Calculated properties

When NiSrLi$_{2}$H$_{8}$ (P-3m1) is calculated with DFT-r2SCAN, the mean atomic volume is 9.3 Å^3/atom.
We ran DFT-r2SCAN on Ga$_{4}$Co$_{5}$Cr (P4/mmm) and found that its mean atomic volume is 11.6 Å^3/atom.
We ran DFT-r2SCAN on Ga$_{4}$Ni$_{5}$Ca$_{2}$ (Fmmm) and found that its mean atomic volume is 16.0 Å^3/atom.
When La2YNi2B2N3 (I4/mmm) is calculated with DFT-r2SCAN, the mean atomic volume is 13.4 Å^3/atom.
When Ga$_{2}$SrBa$_{2}$O$_{6}$ (I4/mmm) is calculated with DFT-r2SCAN, the mean atomic volume is 14.7 Å^3/atom.
We ran DFT-r2SCAN on Zn$_{2}$PtBa (R-3m) and found that its mean atomic volume is 23.8 Å^3/atom.
When Ga$_{2}$CoMn$_{3}$V$_{2}$ (R3m) is calculated with DFT-r2SCAN, the mean atomic volume is 13.4 Å^3/atom.
When Pu$_{5}$Cr$_{2}$S$_{12}$ (C2/m) is calculated with DFT-r2SCAN, the mean atomic volume is 22.6 Å^3/atom.
We ran r2SCAN+U on ScNpMoO6 (P42nm) and found that its mean atomic volume is 12.8 Å^3/atom.
When AlPt$_{6}$Cr (P4/mmm) is calculated with DFT-r2SCAN, the mean atomic volume is 14.8 Å^3/atom.
We ran DFT-r2SCAN on Ba3RhAg2 (Pnma) and found that its mean atomic volume is 34.1 Å^3/atom.
We ran DFT-r2SCAN on Mg$_{6}$Si$_{2}$N (Fm-3m) and found that its mean atomic volume is 16.8 Å^3/atom.
We ran DFT-r2SCAN on rock-salt silver bromide (Fm-3m) and found that its mean atomic volume is 24.2 Å^3/atom. In experiments on it, the volume is 24.04 Å³/atom (diffraction).
We ran DFT-r2SCAN on AlFeCe$_{3}$S$_{7}$ (P6$_{3}$) and found that its mean atomic volume is 22.2 Å^3/atom.
When C14H11ClN2OS (P-1) is calculated with r2SCAN+rVV10, the mean atomic volume is 10.4 Å^3/atom.
When FeCrAs (F-43m) is calculated with DFT-r2SCAN, the mean atomic volume is 15.2 Å^3/atom.
We ran DFT-r2SCAN on RhAgTl$_{2}$F$_{6}$ (Fm-3m) and found that its mean atomic volume is 16.3 Å^3/atom.
We ran r2SCAN+rVV10 on CaBa$_{4}$Te$_{5}$ (R-3m) and found that its mean atomic volume is 40.8 Å^3/atom.
We ran DFT-r2SCAN on half-Heusler BiNiSc (F-43m) and found that its mean atomic volume is 19.9 Å^3/atom.
We ran DFT-r2SCAN on InZr$_{6}$C (R-3) and found that its mean atomic volume is 21.1 Å^3/atom.
We ran DFT-r2SCAN on Tc$_{2}$ZnSr$_{6}$O$_{12}$ (C2/m) and found that its mean atomic volume is 13.9 Å^3/atom.
When Ce1 F8 Hg2 (I-42m) is calculated with DFT-r2SCAN, the mean atomic volume is 15.4 Å^3/atom.
We ran DFT-r2SCAN on AgAuAl (Cmcm) and found that its mean atomic volume is 16.6 Å^3/atom.
We ran DFT-r2SCAN on InZn$_{3}$Ba$_{4}$ (I4/mmm) and found that its mean atomic volume is 35.3 Å^3/atom.